| Formula | Space group | Method | Atomic volume [A^3/atom] | measured |
|---|---|---|---|---|
| antimony(III) fluoride | No. 136 | r2SCAN+D4 | 16.5 | SbF3 (Ama2): volume = 16.76 Å³/atom (diffraction) |